Simulation summary

Q: What does r²SCAN+rVV10 give for monoclinic Ca1 Ge1 Pd1(010) (No. 14) (11.4 Å thick layer)?
A: The surface energy is 1.30 J/m^2.

Q: What does SevenNet-l3i5 (machine-learned potential) give for Fe5Co7 (P3m1)?
A: The bulk modulus is 226 GPa.

Task: estimate the LDA result for tetragonal Ba1 Ca1 Sb1(100) (No. 129) (4.9 Å thick layer) (remark: doubtful: it includes the strain energy of another functional's geometry).
Answer: surface energy 0.49 J/m^2

Task: estimate the r2SCAN result for triclinic Ag1 Au1 Hg2 S2 (No. 2).
Answer: theoretical density 8.755 g/cm^3, average distance from each atom to its closest neighbor 2.372 Å and average bond length from Ag to its 2 closest atoms 2.399 Å

Q: What does r2SCAN give for cubic Ba2 Na1 O6 Ru1 (No. 225)?
A: The net spin moment is 0.10 μ_B/atom.

Task: estimate the PBEsol result for platinum-site cobalt (CoPt) in fluorite-type PtIn2 (1 in every 8 substituted).
Answer: DOS within ~0.4 eV of EF 0.444 states/eV per atom

Q: What does HSE06 give for trigonal In2 Sn7(10-10) (No. 162) (9.9 Å thick layer) (remark: doubtful: it includes the strain energy of another functional's geometry)?
A: The surface energy is 0.38 J/m^2.

Task: estimate the optB88-vdW result for gold-site cadmium (CdAu) in monoclinic Au1 Ca1 Pd1 (No. 12) (1 in every 12 substituted).
Answer: DOS within ~0.4 eV of EF 0.372 states/eV per atom

Task: estimate the Stillinger-Weber (force field) result for tetragonal Hg2 S1 Te2 Zn1 (No. 119).
Answer: single-crystal elastic constant C44 21.36 GPa, Poisson's ratio (Voigt–Reuss–Hill average) 0.348, vL (polycrystal) 3.197 km s⁻¹, polycrystalline transverse sound velocity 1.545 km s⁻¹ and elastic-constant Debye temperature TD 168.6 K

Q: What does HSE06@PBE give for monoclinic N1 Nb1 O1 (No. 12)?
A: The calculated electronic band gap is 2.94 eV.
When N1 Nb1 O1 (P21/c) is measured, the band gap is 2.1 eV (film).

Task: estimate the MACE-MPA-0 (machine-learned potential) result for a neutral O interstitial in Y3Zn (P4/mmm) (32-atom cell, Y-rich).
Answer: ΔEf -6.03 eV

Task: estimate the r²SCAN+rVV10 result for a neutral vacancy on the nickel sublattice (VNi) (next to 8 Ni and 2 Si) in monoclinic Ni11 Si1 Y1 (No. 12) (supercell size: 26 atoms).
Answer: DOS within ~0.4 eV of EF 0.967 states/eV per atom, spin polarization ratio near the Fermi energy -54.99 %, total magnetization of the cell 10.22 μB and maximum atom-resolved spin moment 0.689 μB

Task: estimate the PBEsol result for tetragonal Al8 Ti1(100) (No. 139) (8.6 Å thick layer) (remark: doubtful).
Answer: DOS within ~0.2 eV of EF 0.659 states/eV per atom

Q: What does PBEsol give for Y8FeSb3Te4 (R-3m)?
A: The DOS within ~0.4 eV of EF is 0.556 states/eV per atom.

Q: What does SCAN+rVV10 give for Zn3V2O8 (Cmce)?
A: The calculated maximum bandgap in the neighbourhood of the Fermi energy is 3.050 eV and the calculated E_gap (HOMO-LUMO) is 3.050 eV.
When Zn3V2O8 (Cmce) is measured, the band gap is 2.96 eV (powder, UV-vis absorption edge with integrating sphere).

Q: What does HSE06 give for MoNi5 (F-43m)?
A: The DOS within ~0.4 eV of EF is 0.627 states/eV per atom.